Simulation summary

crystal & space group & experimental value & method & result \\
\hline
Na1 O6 Sc1 Se2 & Pnma, orthorhombic & a = 12.807, b = 5.465, c = 8.141 Å (298 K, diffraction, on the paper's own axes) & BEEF-vdW & lattice constant a 13.039 Å; lattice constant b 5.578 Å; lattice constant c 8.361 Å \\
Na2MnGe2Se6 & I4/mcm & volume = 26.19 Å³/atom (153 K, diffraction) & RPBE & volume 30 Å³ per atom \\
Cu2 O2 Pb1 & C2/c, monoclinic & - & r²SCAN+rVV10 & energy of formation -0.8 eV per atom \\
rock-salt ytterbium monosulfide & - & formation enthalpy = -97.9 kcal/mol, or -2.12 eV/atom (298 K) & DFT (PBEsol) & energy of formation -2.2 eV per atom \\
OsGe2 (osmium digermanide) & C2/m, monoclinic & - & vdW-DF2 & volume 18 Å³ per atom \\
karrooite (magnesium dititanate) & - & bulk modulus = 158 GPa (karrooite (pseudobrookite type), disordered cations, K' fixed at 4, high-pressure X-ray diffraction) & PBE+D3 & bulk modulus 168 GPa \\
Hf3 Si2 & P4/mbm, tetragonal & - & BEEF-vdW & volume 18 Å³ per atom \\
La2S3 (lanthanum sulfide) & Pnma, orthorhombic & volume = 25.78 Å³/atom (diffraction) & SCAN & volume 25 Å³ per atom \\
As3 Sn4 & R-3m, rhombohedral & - & HSEsol & energy of formation -0.1 eV per atom \\
Nb2CAs MAX phase & - & - & r²SCAN+D3 & volume 14 Å³ per atom \\
Cs2 Hg1 Se8 Sn3 & P212121, orthorhombic & a = 7.92, b = 12.666, c = 18.538 Å (293 K, diffraction, on the paper's own axes) & revPBE+D3 & lattice constant a 7.926 Å; lattice constant b 12.472 Å; lattice constant c 18.501 Å \\
Br2 Cu1 O2 Sr2 & I4/mmm, tetragonal & volume = 19.50 Å³/atom (diffraction) & r²SCAN+U+rVV10 & volume 19 Å³ per atom \\
Bi1 Ge1 Rb1 S4 & P21/c, monoclinic & volume = 27.41 Å³/atom (153 K, diffraction) & revPBE & volume 33 Å³ per atom \\
pyrope (Mg3Al2Si3O12) & - & volume = 9.39 Å³/atom (293 K, diffraction) & r²SCAN0 & volume 9 Å³ per atom \\
fluorite-type AuGa2 & - & - & SCAN & energy of formation -0.4 eV per atom \\
delafossite LaCuO2 & - & a = 3.833, c = 17.092 Å (delafossite) & DFT (LDA) & lattice constant a 3.797 Å; lattice constant c 16.549 Å \\